Simulation summary

## sinoite (disilicon dinitride oxide), +1% strain along [001], no Poisson relaxation
DFT-PBE results
static dielectric constant: 6.3
measured: unstrained Si2N2O (Cmc21): static permittivity 6.17 (dielectric measurement at 1 MHz)

## ZrSi2C3 (space group P6_3mc, #186)
DFT-PBEsol results
remark: doubtful
static dielectric constant: 18.9

## CsH (cesium hydride) (space group Pm-3m, #221)
DFT-PBEsol results
static dielectric constant: 13.7

## hieratite (potassium hexafluorosilicate), -1.5% [111] uniaxial strain
DFT-r2SCAN results
static dielectric constant: 4.9

## rhombohedral potassium niobate (space group R3m, #160), under 6 GPa pressure
DFT-r2SCAN results
static dielectric constant: 58.0
measured: KNbO3 (Amm2) at ambient pressure: static permittivity 700 (293 K, approximate value)

## Cu2GaInO4 (space group P-3m1)
DFT-PBEsol results
remark: doubtful
static dielectric constant: 10.1

## ordered Hf0.5Zr0.5F4 (space group C222, #21)
PBE+D3(BJ) results
static dielectric constant: 10.2

## alpha-silicon nitride, -1.6% (0001) biaxial strain
DFT-PBEsol results
static dielectric constant: 8.2
measured: unstrained Si3N4 (α, P31c): static permittivity 7.68 (CVD, at 35 GHz, density 3.15 g/cm3)

## ordered Mg0.5Zn0.5O (space group P-4m2, #115)
DFT-PBE results
static dielectric constant: 7.7

## La2O2Se (lanthanum oxyselenide) (space group P-3m1, #164), -0.5% (10-10) biaxial strain
DFT-PBEsol results
static dielectric constant: 16.1

## Zr3Sn3N8 (space group Imm2, #44)
DFT-PBE results
remark: doubtful
static dielectric constant: 39.4

## Y2ScGaN4 (space group R-3m, #166)
DFT (LDA) results
static dielectric constant: 54.9

## 2H-copper gallium oxide, -1% (0001) biaxial strain
DFT-r2SCAN results
static dielectric constant: 9.7

## tetragonal perovskite lead titanate
DFT-PBEsol results
static dielectric constant: 78.6
measured: static permittivity 200 (perovskite, approximate value)

## ScInN2 (space group R-3m)
DFT-PBE results
static dielectric constant: 49.9

## wurtzite silicon carbide, sheared by +0.75% between the [1-100] and [0001] axes
DFT-PBEsol results
static dielectric constant: 10.6
measured: unstrained SiC (α, 6H, P63mc): static permittivity 10.2

## CaTiO3 (calcium titanate) (space group R-3, #148)
DFT-PBEsol results
static dielectric constant: 18.9
measured: CaTiO3 (perovskite, Pnma): static permittivity 165 (298 K)

## K2ClBr (space group R-3m), on the lattice of Tl2ClBr
DFT-PBEsol results
static dielectric constant: 5.5

## Ba2CaWO6 (space group I4/m), +1.2% biaxial strain in the (110) plane
DFT-PBEsol results
static dielectric constant: 28.3

## antifluorite sodium selenide
DFT-PBEsol results
static dielectric constant: 7.1

## LiCa3MgB3N6 (space group R-3m), +3.6% biaxial strain in the (0001) plane
DFT-r2SCAN results
static dielectric constant: 23.9

## KInS2 (space group R-3m, #166), -0.75% (0001) biaxial strain
DFT-PBEsol results
static dielectric constant: 12.5

## Li2PdO2 (space group Immm, #71), -0.75% [010] uniaxial strain
DFT-PBEsol results
static dielectric constant: 11.9

## wurtzite aluminum phosphide (space group P6_3mc, #186)
DFT-PBE results
static dielectric constant: 10.5
measured: AlP (zincblende, F-43m): static permittivity 9.8 (298 K)

## LiBiO2 (space group P4mm, #99), +4.5% (100) biaxial strain, out-of-plane dimension fixed
PBE+D3(BJ) results
static dielectric constant: 22.8

## AgCl (space group F-43m)
DFT-PBE results
remark: doubtful
static dielectric constant: 7.5
measured: AgCl (Fm-3m): static permittivity 11.2 (298 K, at 1 MHz)

## Sc3InGa2N6 (space group P3m1), -3.6% biaxial strain in the (0001) plane
DFT-r2SCAN results
static dielectric constant: 34.5

## ScAlO3 (scandium aluminate) (space group C2/m, #12), -0.8% (001) biaxial strain
DFT-PBEsol results
static dielectric constant: 11.8

## B1 strontium telluride, -2.4% [001] uniaxial strain
DFT-PBE results
static dielectric constant: 11.7

## LiC (space group Immm, #71)
DFT-PBE results
static dielectric constant: 6.4

## Mg5ZnO6 (space group Cmmm, #65), -0.5% (001) biaxial strain
DFT-PBEsol results
static dielectric constant: 11.5

## LiAlO2 (lithium aluminate) (space group P4_12_12, #92)
DFT-PBEsol results
static dielectric constant: 6.1